Simulation summary

According to GGA-PBEsol, the (100) surface plane of PtCu2 intermetallic (space group P21/m, #11) (8.9-Å-thick slab) has a surface energy of 2.0 J/m2.

At the mBJ level, Li2H2SeO5 (space group P21, #4) shows a computed band gap of 6.9 eV.

At the GGA-PBE level, MnP-type PtGe (space group Pnma) shows a volume of 17 Å³/atom. When PtGe (Pnma) is measured, the volume is 16.08 Å³/atom (diffraction).

At the PBE+D4 level, the (010) surface plane of GaAl2As3 (gallium aluminum arsenide) (space group Imm2, #44) (6.0-Å-thick slab) shows an electron affinity of 4.7 eV.

According to rev-vdW-DF2, wurtzite ZnTe (remark: doubtful: it includes the strain energy of another functional's geometry) has an energy of formation of -0.4 eV/atom. Measurements on ZnTe (zincblende, F-43m) find a formation enthalpy of -119.2 kJ/mol (298 K).

At the r2SCAN+rVV10 level, Sb replacing Zn (SbZn) (site 1 of 3) in Mg3Zn3S5Se (space group P3m1, #156) (site fraction 1/12) (remark: doubtful: it includes the strain energy of another functional's geometry) shows a substitution energy of 3.8 eV.

According to LDA, a sheet of TaMoS4 (space group Pmmn) (2 layers) has a work function of 6.2 eV.

According to GGA-PBE, Ag replacing Hg (AgHg) in HgMnO3 (mercury manganese oxide) (space group Pm-3m, #221) (25% Ag-doped) has a lattice constant a of 3.791 Å, a mean distance from the doped site to its 12 nearest neighbours of 2.711 Å and a change in volume per atom of -0.957 %.

According to GGA-PBE, AlSc2N3 (aluminum scandium nitride) (space group C2/m, #12) has a mean distance from Al to its 6 nearest neighbours of 2.160 Å.

At the GGA-PBE level, a neutral vacancy on the Ge sublattice (VGe) in RuNiGeSi (space group P21, #4) (relative to the pure elements, supercell of 32 atoms) (remark: doubtful: it includes the strain energy of another functional's geometry) shows a defect formation energy of 1.7 eV.

According to r2SCAN+D3(BJ), the (110) surface plane of AlN (aluminum nitride) (space group F-43m, #216) (10.9-Å-thick slab) has an ionization energy of 5.8 eV. Experimentally, AlN (P63mc) has an ionisation energy of 9.5 eV (air-exposed epitaxial film, unchanged after sputter and anneal, synchrotron ARUPS).

According to GGA-PBEsol, CoNi2Si6 (cobalt nickel silicide) (space group Immm, #71) has a lattice constant a of 3.779 Å, a lattice constant b of 5.350 Å, a lattice constant c of 11.32 Å, a density of 5.005 g/cm³, a mean distance to the nearest neighbour of 2.302 Å and a shortest distance between two atoms of 2.295 Å.